Na4MgSi2Se6 in #5; DFT-HSE06 (remark: doubtful); electron effective mass: 0.45 electron masses
AgCuAl2S4 in #121, (001)-plane biaxial strain: +1.5%; DFT-PBEsol; electron effective mass: 0.21 electron masses
Pb2Zn3S2Se3 in #44; DFT-r2SCAN; electron effective mass: 1.29 electron masses
Pt5PdS12 in C2/m; r2SCAN+D3(BJ); electron effective mass: 0.33 electron masses
Ga6AlPSb6 in Imm2, -3% biaxial strain in the (001) plane, other dimensions held; DFT-PBEsol; electron effective mass: 0.27 electron masses
Ag3AsO3 in #161, (0001)-plane biaxial strain: +1.5%; DFT (LDA); electron effective mass: 1.25 electron masses
MgCd2Te3 in Cc, +1% uniaxial strain along [010]; EV93; electron effective mass: 0.15 electron masses
tetragonal zirconium dioxide, shear strain of +1.5% between the [100] and [001] directions; rSCAN; electron effective mass: 0.83 electron masses
Se in C2/c, +1% biaxial strain in the (001) plane, other dimensions held; rev-vdW-DF2; electron effective mass: 0.66 electron masses
C6H18AlCl3N2 in #62, ε_[100] = -1%, uniaxial; rVV10; electron effective mass: 1.32 electron masses
Nb2Re2S7Te in #6; r2SCAN+D3(BJ) (remark: doubtful: two programs disagree under rVV10); electron effective mass: 1.28 electron masses
C12H6N2O2S in #14, at 2 gigapascals; DFT (LDA); electron effective mass: 3.76 electron masses
Ga3AlTeSe3 in P3m1, at 3 GPa; r2SCAN+D3(BJ); electron effective mass: 0.40 electron masses
silver cyanide in #160, (11-20)-plane biaxial strain: +1%; r2SCAN+D3(BJ) (remark: doubtful: it relaxed to a cell whose proportions differ from the given one's by over 8%); electron effective mass: 0.60 electron masses
SnPb3SSe3 in #107; BLYP; electron effective mass: 0.76 electron masses
Ca3In2O6 in #139; DFT-r2SCAN; electron effective mass: 0.33 electron masses
SnO in Pmn21, +6.75% shear strain between [100] and [001]; rev-vdW-DF2; electron effective mass: 0.34 electron masses
C4Br6 in #166, at 4.5 gigapascals; r2SCAN+D4; electron effective mass: 0.90 electron masses
PbZnTe2 in #156; DFT (LDA); electron effective mass: 0.45 electron masses
MoSe2 in P-6m2, at 2 GPa; HSE06+D3; electron effective mass: 0.49 electron masses; vs measured: MoSe2 (1H monolayer, P63/mmc): electron mass = 0.8 m_e (monolayer, temperature dependence of Shubnikov-de Haas oscillation amplitude)
C14H8O2 in #14; HSE06+D3(BJ) (remark: doubtful); electron effective mass: 2.57 electron masses
calcium pyrotantalate in #227, ε_[110] = -1%, uniaxial; DFT-r2SCAN; electron effective mass: 0.70 electron masses
rock-salt zinc(II) oxide, ε_[111] = -0.5%, uniaxial; DFT-PBEsol; electron effective mass: 0.19 electron masses; vs measured: unstrained ZnO (phase not stated): electron mass = 0.27 m_e (4 K)
HfZrMo4O16 in #5, (001)-plane biaxial strain: -0.5%; DFT-PBEsol; electron effective mass: 1.60 electron masses